Calculated properties

| crystal | symmetry | case | functional | calculated widest gap near the Fermi level [eV] | calculated gap between filled and empty levels [eV] | experimental value |
|---|---|---|---|---|---|---|
| ullmannite-type IrSbSe | - | - | DD-RSH-CAM | 1.782 | 1.782 | - |
| gallium tantalum oxide (GaTaO4) | Cmmm | substitutional sulfur impurity at the oxygen site (SO) (next to 1 Ga and 2 Ta), site fraction 1/16 | DD-r2SCANH | 3.790 | 3.790 | undoped GaTaO4 (P2/c): band gap 4.61 eV (powder, diffuse reflectance) |